At the r2SCAN level, B2 TiCo (Pm-3m) (remark: without LO-TO splitting) shows a highest-frequency Γ mode without LO–TO splitting of 244 cm-1. According to SevenNet-0 (machine-learned potential), strontium disilicide (SrSi2) (P4_132) (biaxial ε∥ = +2.25%, (001) plane) (remark: without LO-TO splitting) has a highest-frequency Γ mode without LO–TO splitting of 328 cm-1. At the LDA level, Al1 Ga1 O3 (R3c) (biaxial ε∥ = +2.4%, (0001) plane) (remark: without LO-TO splitting) shows a highest-frequency Γ mode without LO–TO splitting of 688 cm-1. According to SevenNet-0 (machine-learned potential), Ba1 Hf2 O6 Sn1 (P4/mmm) (remark: without LO-TO splitting) has a highest-frequency Γ mode without LO–TO splitting of 739 cm-1. According to PET-MAD-S 1.6 (machine-learned potential), P2 Pb1 Si1 (P3m1) (remark: without LO-TO splitting) has a highest-frequency Γ mode without LO–TO splitting of 506 cm-1. At the LDA level, Al3P2As (P3m1) (+1.5% uniaxial strain along [0001], other dimensions held) (remark: without LO-TO splitting) shows a highest-frequency Γ mode without LO–TO splitting of 431 cm-1. According to MACE-MPA-0 (machine-learned potential), Mo1 N2 Ti1 (P4/mmm) (remark: without LO-TO splitting) has a highest-frequency Γ mode without LO–TO splitting of 424 cm-1. According to PBEsol, α-quartz silica (uniaxial strain ∥ [0001]: +2%) (remark: without LO-TO splitting) has a highest-frequency Γ mode without LO–TO splitting of 1146 cm-1. As measured, unstrained SiO2 (P3221) has a highest zone-centre phonon of 1157 cm⁻¹ (1.5 K, infrared reflectivity fit).